1. NbMoAs₄ (space group Cm): PET-MAD-S 1.6 (machine-learned potential) (remark: without LO-TO splitting) ω_max(Γ) 279 cm⁻¹
2. ThGd (space group Pm3̄m): SevenNet-0 (machine-learned potential) (remark: not the ground state) enthalpy of formation 0.12 eV atom⁻¹
3. Sr₂PtPd₃As₄ (space group Cm), ε_biax = -1.2% in the (001) plane: PET-MAD-S 1.6 (machine-learned potential) energy difference ΔE with respect to the unstrained lattice 2.700 meV/atom, half-trace of the in-plane stress tensor (compression negative) -1.732 GPa
4. ordered WGe₀.₆Si₁.₄ (space group Fmm2), ε_biax = +2.25% in the (001) plane: PBEsol calculated band gap 0.00 eV
5. Gd2MnAlO6 (space group R-3), at 8 GPa: PET-OMat-S (machine-learned potential) average volume per atom 10.7 A^3/atom
6. ScIn₃Al₂N₆ (space group Cm), sheared by +1.2% between the [100] and [010] axes: PBEsol calculated minimum direct band gap 1.123 eV
7. α-WSi₂, ε_biax = -2.4% in the (001) plane: WC (remark: doubtful: differences from other cells or methods may come from unequal k-meshes, smearings or other settings; without LO-TO splitting) ω_max(Γ) 447 cm⁻¹; vs lab value: WSi2 (I4/mmm): highest zone-centre phonon 450 cm⁻¹ (film, Raman scattering)
8. Ba₂SrTi₃O₉ (space group P4mm), +2.4% equibiaxial strain in (001), other strain components zero: PBEsol average nearest-neighbor distance 2.103 Å, minimum first-shell distance around Ti 1.813 Å, d_max from Ti to its first coordination shell 2.217 Å
9. Ca₃SbPO₈ (space group R3m), lattice parameters set to Ca₃AsPO₈ values: HSE06@PBE calculated band gap 5.31 eV
10. GaB₂N₃ (space group Imm2): PET-OMAD-S (machine-learned potential) average volume per atom 7.4 A^3/atom
11. CdGeCO (space group P3m1): PBEsol (remark: without LO-TO splitting) ω_max(Γ) 626 cm⁻¹
12. Sc₃InGa₂N₆ (space group C2), lattice parameters set to Sc₃InAl₂N₆ values: rSCAN calculated minimum direct band gap 2.173 eV
13. ordered GaTe₀.₂₅Se₀.₇₅ (space group P3m1): PBE+rVV10L calculated band gap 0.45 eV
14. ordered GaTe₀.₅Se₀.₅ (space group R3m): optB86b-vdW electron band mass 0.10 mₑ
15. β-MoGe2 (space group I4/mmm), +1% biaxial strain in the (001) plane: PBEsol average volume per atom 15.3 A^3/atom; vs lab value: unstrained MoGe2 (Pnma): volume 15.65 Å³/atom (diffraction)
16. rock-salt TiN (space group Fm-3m), +1.8% shear strain between [110] and [001]: PBE (remark: without LO-TO splitting) ω_max(Γ) 508 cm⁻¹
17. ordered W₀.₅Mo₀.₅O₃ (space group P2₁), uniaxial strain ε = +3% along [100]: PBEsol average volume per atom 13.9 A^3/atom
18. double perovskite Cs₂KInF₆, sheared by +4.5% between the [110] and [001] axes: PBEsol electron band mass 0.53 mₑ
19. LiAg₇ (space group Fm3̄m): PBEsol enthalpy of formation -0.07 eV atom⁻¹
20. Ti₃Si₃N₈ (space group R3): PBE (remark: doubtful: it includes the strain energy of another functional's geometry) enthalpy of formation -1.04 eV atom⁻¹
21. In₂Ga₃AlSb₆ (space group P3m1), ε_biax = +0.5% in the (0001) plane: r2SCAN calculated band gap 0.00 eV
22. Hg₃SeTe₂ (space group Imm2): PBEsol mass density 7.931 g/cc, average nearest-neighbor distance 2.718 Å, lattice parameter a 4.530 Å, unit-cell edge length b 13.58 Å, lattice constant c 6.371 Å, average nearest-neighbor distance at the 4-coordinate Hg site 2.770 Å
23. gamma′-Pt₃Al, lattice parameters set to Pt₃Ni values: PBE (remark: without LO-TO splitting) ω_max(Γ) 227 cm⁻¹
24. Ag₂FeAlF₇ (space group Imma): PBE+U lattice parameter a 7.333 Å, unit-cell edge length b 10.46 Å, lattice constant c 7.767 Å